Calculated properties

Formula  Space group  Case  Theory  V/N [Å3/atom]  experiment
monoclinic Cs₂HfCl₄F₂  C2/m  -  r2SCAN+rVV10  29  -
orthorhombic ZnAl₂GeN₄  Pmn2₁  -  r2SCAN+rVV10  11  -
monoclinic SrSn₃Se₄  Pm  -  r2SCAN  29  -
cubic WRh₂Zn  Fm3̄m  -  PBEsol  14  -
Mg2ZrO4  C2/m  -  r2SCAN  13  -
Sc3SnO  P4/mbm  -  r2SCAN+rVV10  17  -
rhombohedral Ba₂Pd₇  R3̄m  -  r2SCAN  20  -
orthorhombic YRhIn₂  Cmcm  NM calculation  r2SCAN+rVV10  21  -
Zn2GeS4  I-4  -  r2SCAN  21  -
Tb2PtAl4Ge2  I4/mmm  -  r2SCAN  19  -
orthorhombic MgHg₂Se₃  Imm2  -  r2SCAN+rVV10  28  -
D03 Ta₃W  -  -  r2SCAN  17  -
rhombohedral Ta  R3̄m  -  r2SCAN  19  Ta (P-421m): volume = 18.41 Å³/atom (diffraction)
Nb4C3  C2/m  -  r2SCAN  13  -
orthorhombic NaBH₄  Pnma  -  r2SCAN  9  -
monoclinic Zn₂In₂O₅  Cm  -  r2SCAN  13  -
Y5Hg4Tl  P4/mmm  -  r2SCAN  26  -
monoclinic Y₁₁Ta₅O₂₈  C2/m  -  r2SCAN  13  -
orthorhombic Sn₂Te₃  Pnma  -  r2SCAN  34  -
CuAu-ordered CuInS2  P-4m2  -  HSE06  22  CuInS2 (I-42d): volume = 21.22 Å³/atom (diffraction)
tetragonal TiMo₆Ru  P4/mmm  -  r2SCAN  15  -
monoclinic Ag₂ZnSiSeS₃  Cm  -  r2SCAN+rVV10  21  -
stannite-type Cu₂FeSnSe₄  -  -  r2SCAN  23  -
MgS  F-43m  -  HSE06  23  MgS (Fm-3m): volume = 17.61 Å³/atom (diffraction)